Calculated properties

| Crystal | Symmetry | System | Method | Volume [Å³ per atom] | observed |
|---|---|---|---|---|---|
| ordered Cs0.5Rb0.5LaO2 | P-6m2 | -1.5% equibiaxial strain in (0001) | r2SCAN+D3(BJ) | 19.8 | - |
| CdSe (cadmium selenide) | P4_2/mnm | - | SevenNet-0 (machine-learned potential) | 31.3 | CdSe (P63mc): volume 28.05 Å³/atom (diffraction) |